When Mg2CdZn3O6 (P3m1, trigonal) is calculated with r2SCAN, the lattice parameter along the a axis is 3.050 Å, the c is 15.05 Å, the mass density is 6.205 g/cm^3 and the average distance from each atom to its closest neighbor is 2.140 Å.

We ran r2SCAN on ScRhPt2 (P4/mmm, tetragonal) and found that its lattice parameter along the a axis is 3.925 Å, its c is 3.997 Å, its mass density is 14.51 g/cm^3, its average distance from each atom to its closest neighbor is 2.776 Å, its minimum distance from Pt to its nearest neighbors is 2.776 Å and its maximum distance from Pt to its first-shell neighbors is 2.801 Å.

When AgInTe2 (I-42d, tetragonal) (+0.75% uniaxial strain along [110]) is calculated with HSE06, the lattice parameter along the a axis is 6.558 Å, the c is 12.76 Å, the mass density is 5.784 g/cm^3, the average distance from each atom to its closest neighbor is 2.813 Å, the minimum distance from Ag to its nearest neighbors is 2.813 Å and the maximum distance from Ag to its first-shell neighbors is 2.817 Å. As measured, unstrained AgInTe2 (I-42d) has a = 6.44, c = 12.634 Å (experiment). As measured, unstrained AgInTe2 (chalcopyrite, I-42d) has a density of 6.12 g/cm³ (X-ray).

We ran HSE06 on TlNbO3 (P4mm) and found that its lattice parameter along the a axis is 3.805 Å, its c is 5.724 Å, its mass density is 6.920 g/cm^3 and its average distance from each atom to its closest neighbor is 2.067 Å.

We ran r2SCAN on Pb2AlTaO6 (Pmm2, orthorhombic) and found that its lattice parameter along the a axis is 3.954 Å, its b is 7.836 Å, its c is 3.954 Å, its mass density is 9.738 g/cm^3 and its average distance from each atom to its closest neighbor is 2.080 Å.

We ran r²SCAN+rVV10 on ZrSn2Se6 (C2/m, monoclinic) and found that its lattice parameter along the a axis is 14.04 Å, its b is 3.808 Å, its c is 9.226 Å, its mass density is 5.611 g/cm^3, its average distance from each atom to its closest neighbor is 2.697 Å and its lattice angle β of the conventional cell is 105.7 deg.

When BP (P-6m2) (-2% uniaxial strain along [1-100]) is calculated with r²SCAN+rVV10, the lattice parameter along the a axis is 3.159 Å, the c is 7.382 Å, the mass density is 2.148 g/cm^3, the average distance from each atom to its closest neighbor is 1.824 Å, the minimum distance from P to its nearest neighbors is 1.824 Å and the maximum distance from P to its first-shell neighbors is 1.841 Å. Measurements on unstrained BP (sphalerite, F-43m) find a density of 2.97 g/cm³ (theoretical (X-ray) density).

We ran r2SCAN on anatase TiO2 (I41/amd) (+1.5% uniaxial strain along [110]) and found that its lattice parameter along the a axis is 3.803 Å, its c is 9.531 Å, its mass density is 3.848 g/cm^3, its average distance from each atom to its closest neighbor is 1.943 Å, its minimum distance from O to its nearest neighbors is 1.943 Å and its maximum distance from O to its first-shell neighbors is 1.984 Å. In experiments on unstrained TiO2 (I41/amd), a = 3.785, c = 9.494 Å (powder XRD). In experiments on unstrained TiO2 (anatase, I41/amd), the density is 3.84 g/cm³ (theoretical density).

We ran r2SCAN on Sc4TiVNi6 (C2/m, monoclinic) and found that its lattice parameter along the a axis is 8.412 Å, its b is 6.130 Å, its c is 7.197 Å, its mass density is 5.904 g/cm^3, its average distance from each atom to its closest neighbor is 2.487 Å and its lattice angle β of the conventional cell is 107.0 deg.

We ran PBEsol on VWRhPt (Pmmm, orthorhombic) and found that its lattice parameter along the a axis is 3.775 Å, its b is 3.831 Å, its c is 3.897 Å, its mass density is 15.70 g/cm^3 and its average distance from each atom to its closest neighbor is 2.689 Å.

We ran r2SCAN on In3SbTe2 (Immm, orthorhombic) (at 0.5 GPa) and found that its lattice parameter along the a axis is 4.358 Å, its b is 6.125 Å, its c is 13.08 Å, its mass density is 6.864 g/cm^3, its average distance from each atom to its closest neighbor is 3.037 Å and its minimum distance from In to its nearest neighbors is 3.008 Å.

We ran r²SCAN+D3(BJ) on 1T-PtSe2 (P-3m1) (+1.5% uniaxial strain along [11-20]) and found that its lattice parameter along the a axis is 3.734 Å, its c is 5.154 Å, its mass density is 9.334 g/cm^3, its average distance from each atom to its closest neighbor is 2.511 Å, its minimum distance from Pt to its nearest neighbors is 2.511 Å and its maximum distance from Pt to its first-shell neighbors is 2.522 Å. In the lab, unstrained PtSe2 (CdI2 type, P-3m1) shows a = 3.732, c = 5.072 Å. In the lab, unstrained PtSe2 (P-3m1) shows a density of 9.53 g/cm³.